InGa3P2As2 [P3m1] / vdW-DF2 / volume per atom: 26 Å^3/atom
cubic Rh7Ga [Fm-3m], +2.4% uniaxial strain along [001], other dimensions held / r²SCAN / mean nearest-neighbour distance: 2.686 angstrom / min. Rh–1NN distance: 2.686 angstrom / longest Rh–neighbour distance in the first coordination sphere: 2.719 angstrom
rhombohedral SrAu3 [R-3m], on the lattice of SrZn3 / BEEF-vdW / D(E) averaged from about 0.2 eV below to about 0.2 eV above EF: 0.225 states/eV per atom / mean Fermi velocity ⟨vF⟩: 8.063 10⁵ m/s
triclinic CuAgCdSiSe2Te2 [P1] / GGA-PBEsol / formation enthalpy: -0.2 eV atom⁻¹
cubic YRhPdIn [F-43m] / HSE / computed band-gap energy: 0.0 eV
tetragonal ZnGa2SnN4 [I-4] / LDA (remark: doubtful: it includes the strain energy of another functional's geometry) / formation enthalpy: -0.5 eV atom⁻¹
cubic Ir7Ga [Fm-3m] / HSE12 / D(E) averaged from about 0.2 eV below to about 0.2 eV above EF: 0.446 states/eV per atom
tetragonal CaRu2GeAs [I4mm] / HISS / computed band-gap energy: 0.0 eV
BaB2SnO6 [R-3], -1% biaxial strain in the (0001) plane / HSE / computed Eg^dir: 6.093 eV
orthorhombic La4TeSe3Cl4 [Fmm2] / r²SCAN+D3(BJ) / ρ: 4.520 g/cm^3 / mean nearest-neighbour distance: 2.901 angstrom / unit-cell edge length a: 8.944 angstrom / lattice constant b: 11.58 angstrom / length of lattice vector c: 15.07 angstrom / average distance from Se to its 4 nearest neighbors: 3.002 angstrom
tetragonal KCo2As2 [I4/mmm] / HSE / formation enthalpy: -0.2 eV atom⁻¹
tetragonal FePdCu2 [P4mm], -2% uniaxial strain along [100] / r²SCAN / volume per atom: 13 Å^3/atom
TaNbRu [Fmmm] / GGA-PBEsol / volume per atom: 17 Å^3/atom
tetragonal Sr3Lu2Ag2O5Se2 [I4/mmm], on the lattice of Sr3Sc2Ag2O5Se2 / GGA-PBEsol (remark: doubtful) / average high-frequency dielectric constant: 6.055 / directionally averaged long-wavelength refractive index: 2.461
monoclinic CuAgGa2Br8 [C2] / r²SCAN / formation enthalpy: -0.9 eV atom⁻¹
tetragonal KMgSb [P4/nmm] / LDA / volume per atom: 29 Å^3/atom; vs experimental value: volume 31.65 Å³/atom (diffraction)
hexagonal Eu2Cu2SiGe [P-6m2], on the lattice of Ca2Cu2SiGe / GGA-PBEsol / D(E) averaged from about 0.2 eV below to about 0.2 eV above EF: 2.065 states/eV per atom / spin polarisation near the Fermi level: 70.43 % / maximum site-projected spin moment: 6.583 μB
tetragonal InNbO4 (indium orthoniobate) [I4_1/a] / r²SCAN+rVV10 / formation enthalpy: -2.5 eV atom⁻¹
NbTiC [P4/nmm] / r²SCAN / ρ: 6.225 g/cm^3 / mean nearest-neighbour distance: 2.137 angstrom / unit-cell edge length a: 3.155 angstrom / length of lattice vector c: 8.191 angstrom / average first-shell bond length around the Ti site: 2.115 angstrom
tetragonal CaAg2Ge2 [I4/mmm], +2% uniaxial strain along [110], other dimensions held / r²SCAN (remark: without LO-TO splitting) / highest optical phonon frequency at Γ: 251 1/cm
tetragonal Cs3Ag2Cl2Br3 [I4/mmm] / AM05 / computed Eg^dir: 2.447 eV
rhombohedral AgIn2BiI6 [R3] / r²SCAN / formation enthalpy: -0.6 eV atom⁻¹
Co2AlNi2 [C2/m] / optB88-vdW (remark: doubtful: it includes the strain energy of another functional's geometry) / formation enthalpy: -0.2 eV atom⁻¹
tetragonal Cd4HgSeTe4 [I-4], -2.4% uniaxial strain along [110] / PET-MAD-S 1.6 (machine-learned potential) / lowest zone-center optical phonon frequency (negative if imaginary): 30.25 1/cm
trigonal MgTlO6I [P312] / MACE-MPA-0 (machine-learned potential) (remark: without LO-TO splitting) / highest optical phonon frequency at Γ: 630 1/cm
Ti2AlN MAX phase, +1% uniaxial strain along [1-100] / HSE / volume per atom: 13 Å^3/atom
V2Pt3Zn [P4/mmm], -1.5% uniaxial strain along [001] / SevenNet-l3i5 (machine-learned potential) / strain energy per atom: 1.425 meV/atom / tension-positive uniaxial stress: -2.146 GPa
trigonal PbVAsO6 [P312] / HSE (remark: without LO-TO splitting) / highest optical phonon frequency at Γ: 752 1/cm
monoclinic InAl3P2Sb2 [Cm], -2% biaxial strain in the (001) plane / r²SCAN (remark: without LO-TO splitting) / highest optical phonon frequency at Γ: 443 1/cm
cubic Rb2SiH6 [Fm-3m] / B3LYP / computed Eg^dir: 4.208 eV
trigonal W2MoSi2C5 [P3m1] / r²SCAN (remark: without LO-TO splitting) / highest optical phonon frequency at Γ: 778 1/cm
monoclinic Ta4V2N3 [C2/m] / PET-OMat-S (machine-learned potential) / bulk modulus B: 259 GPa